DFT results

PET-OMat-S (machine-learned potential) gives the praseodymium ruthenium silicide PrRuSi (space group P4/nmm, #129) a mean atomic volume of 21.0 Å3/atom. Experiment gives it a volume of 20.15 Å³/atom (diffraction).
MACE-MPA-0 (machine-learned potential) gives PdCoSi2 (space group P21) a frequency of the lowest Γ-point optical mode (negative values denote imaginary frequencies) of 81.49 cm^-1.